DFT results

r2SCAN gives trigonal Al₂B₆N₅P₃ (space group P3m1) a lattice constant a of 2.953 angstrom, a unit-cell edge length c of 19.71 angstrom, a ρ of 3.144 g/cm³ and an avg. NN distance r_NN of 1.709 angstrom.
r2SCAN+rVV10 gives orthorhombic C₂N₂Te₃ (space group Pnma) (under 2 GPa) a lattice constant a of 9.788 angstrom, a b-axis length of 14.14 angstrom, a unit-cell edge length c of 4.594 angstrom, a ρ of 4.543 g/cm³, an avg. NN distance r_NN of 1.641 angstrom and a shortest C–X distance (X in the first shell) of 1.164 angstrom.
r2SCAN predicts that hexagonal SrPdSb (space group P6₃/mmc) has a lattice constant a of 4.538 angstrom, a unit-cell edge length c of 9.210 angstrom, a ρ of 6.386 g/cm³ and an avg. NN distance r_NN of 2.909 angstrom.
PBEsol predicts that tetragonal Ag₂CdSiS₄ (space group I4̄2m) has a lattice constant a of 5.523 angstrom, a unit-cell edge length c of 11.32 angstrom, a ρ of 4.661 g/cm³ and an avg. NN distance r_NN of 2.283 angstrom.
HSE06 predicts that trigonal MgCd₃STe₃ (space group P3m1) has a lattice constant a of 4.489 angstrom, a unit-cell edge length c of 14.70 angstrom, a ρ of 5.025 g/cm³ and an avg. NN distance r_NN of 2.715 angstrom.
r2SCAN gives orthorhombic InAl₇As₈ (space group Pmm2) a lattice constant a of 4.051 angstrom, a b-axis length of 8.106 angstrom, a unit-cell edge length c of 11.45 angstrom, a ρ of 3.989 g/cm³ and an avg. NN distance r_NN of 2.464 angstrom.
HSE06 predicts that tetragonal Co₂WSi₃ (space group P4̄m2) (ε_biax = -0.8% in the (001) plane) has a lattice constant a of 3.801 angstrom, a unit-cell edge length c of 5.428 angstrom, a ρ of 8.170 g/cm³, an avg. NN distance r_NN of 2.334 angstrom, a shortest Si–X distance (X in the first shell) of 2.330 angstrom and a distance from Si to its farthest first-shell neighbor of 2.341 angstrom.
PBEsol gives tetragonal gadolinium ditelluride (GdTe₂) (space group P4/nmm) (uniaxial strain ∥ [001]: -1%) a lattice constant a of 4.397 angstrom, a unit-cell edge length c of 8.758 angstrom, a ρ of 8.091 g/cm³, an avg. NN distance r_NN of 3.134 angstrom, a shortest Gd–X distance (X in the first shell) of 3.147 angstrom and a distance from Gd to its farthest first-shell neighbor of 3.242 angstrom.
r2SCAN gives rhombohedral InScZnO₄ (space group R3m) a lattice constant a of 3.412 angstrom, a unit-cell edge length c of 26.45 angstrom, a ρ of 5.402 g/cm³, an avg. NN distance r_NN of 2.034 angstrom, a shortest Zn–X distance (X in the first shell) of 1.973 angstrom and a distance from Zn to its farthest first-shell neighbor of 2.040 angstrom.
r2SCAN+rVV10 predicts that GeSb4S7 (space group P-3m1) has a lattice constant a of 3.875 angstrom, a unit-cell edge length c of 21.66 angstrom, a ρ of 4.622 g/cm³ and an avg. NN distance r_NN of 2.687 angstrom.
r2SCAN gives trigonal Ba₂MnZnO₂SeS (space group P3m1) (treated as non-magnetic) a lattice constant a of 4.033 angstrom, a unit-cell edge length c of 24.06 angstrom, a ρ of 5.272 g/cm³ and an avg. NN distance r_NN of 2.163 angstrom.
r2SCAN gives orthorhombic VCoSi (space group Pnma) (ε_biax = +2% in the (010) plane) a lattice constant a of 6.050 angstrom, a b-axis length of 3.440 angstrom, a unit-cell edge length c of 6.907 angstrom, a ρ of 6.375 g/cm³, an avg. NN distance r_NN of 2.320 angstrom and a shortest Si–X distance (X in the first shell) of 2.226 angstrom. Experimentally, VCoSi (Pnma) has a = 5.954, b = 3.596, c = 6.856 Å (293 K, diffraction, on the paper's own axes).
HSE06+D3 gives triclinic C₆H₁₀INPbS₂ (space group P1̄) a lattice constant a of 4.520 angstrom, a b-axis length of 11.39 angstrom, a unit-cell edge length c of 11.45 angstrom, a ρ of 3.061 g/cm³ and an avg. NN distance r_NN of 1.347 angstrom.
r2SCAN predicts that cubic Y₄Ir₇Ge₆ (space group Im3̄m) has a lattice constant a of 8.360 angstrom, a ρ of 12.15 g/cm³ and an avg. NN distance r_NN of 2.671 angstrom. Experiment gives Y4Ir7Ge6 (Im-3m) a = 8.324 Å (U4Re7Si6 type).
r2SCAN gives TiCo2Al5 (space group I4/mmm) a lattice constant a of 3.880 angstrom, a unit-cell edge length c of 14.36 angstrom, a ρ of 4.618 g/cm³ and an avg. NN distance r_NN of 2.472 angstrom.
r2SCAN predicts that tetragonal SrMg₂SnGe (space group I4mm) has a lattice constant a of 4.635 angstrom, a unit-cell edge length c of 35.79 angstrom, a ρ of 4.244 g/cm³ and an avg. NN distance r_NN of 2.925 angstrom.
HSE06+D3 gives CO2 (space group P42/mnm) (at 2 GPa) a lattice constant a of 4.091 angstrom, a unit-cell edge length c of 4.608 angstrom, a ρ of 1.895 g/cm³ and an avg. NN distance r_NN of 1.161 angstrom. In experiments on CO2 (solid, Pa-3) at ambient pressure, the density is 1582 kg/m³ (183 K).
r2SCAN predicts that tetragonal Ag₂CuInS₄ (space group I4̄2m) (ε_biax = -0.8% in the (001) plane) has a lattice constant a of 5.417 angstrom, a unit-cell edge length c of 11.89 angstrom, a ρ of 4.972 g/cm³, an avg. NN distance r_NN of 2.342 angstrom, a shortest Ag–X distance (X in the first shell) of 2.488 angstrom and a distance from Ag to its farthest first-shell neighbor of 2.488 angstrom.
PBEsol predicts that cubic NbRuCo₄ (space group F4̄3m) (ε_biax = +0.75% in the (111) plane) has a lattice constant a of 6.600 angstrom, a ρ of 9.928 g/cm³, an avg. NN distance r_NN of 2.450 angstrom, a shortest Co–X distance (X in the first shell) of 2.315 angstrom, a distance from Co to its farthest first-shell neighbor of 2.356 angstrom and a strain along the (111) plane normal of -0.625 %.
HSE06 gives Al2NbVO8 (space group Pmma) (-1.2% biaxial strain in the (001) plane) a lattice constant a of 5.735 angstrom, a b-axis length of 5.722 angstrom, a unit-cell edge length c of 8.347 angstrom, a ρ of 3.951 g/cm³, an avg. NN distance r_NN of 1.741 angstrom and a shortest O–X distance (X in the first shell) of 1.701 angstrom.
r2SCAN predicts that hexagonal Re₂GaC (space group P6₃/mmc) (under 5 GPa) has a lattice constant a of 2.847 angstrom, a unit-cell edge length c of 13.97 angstrom, a ρ of 15.38 g/cm³, an avg. NN distance r_NN of 2.275 angstrom, a shortest Ga–X distance (X in the first shell) of 2.688 angstrom and a distance from Ga to its farthest first-shell neighbor of 2.847 angstrom.
r2SCAN gives tetragonal Ag₄Al₃ (space group I4mm) (ε_biax = +2.4% in the (001) plane) a lattice constant a of 2.925 angstrom, a unit-cell edge length c of 27.47 angstrom, a ρ of 7.239 g/cm³, an avg. NN distance r_NN of 2.821 angstrom, a shortest Ag–X distance (X in the first shell) of 2.774 angstrom and a distance from Ag to its farthest first-shell neighbor of 2.930 angstrom.
r2SCAN predicts that tetragonal Mg₂Zr₂PdAuIn₂ (space group P4̄m2) has a lattice constant a of 4.836 angstrom, a unit-cell edge length c of 6.761 angstrom, a ρ of 8.024 g/cm³ and an avg. NN distance r_NN of 2.942 angstrom.
r2SCAN+D3(BJ) gives monoclinic PdNb₂S₆ (space group C2/m) (uniaxial strain ∥ [010]: +2%) a lattice constant a of 11.74 angstrom, a b-axis length of 3.341 angstrom, a unit-cell edge length c of 9.906 angstrom, a ρ of 4.584 g/cm³, an avg. NN distance r_NN of 2.403 angstrom and a shortest Pd–X distance (X in the first shell) of 2.325 angstrom.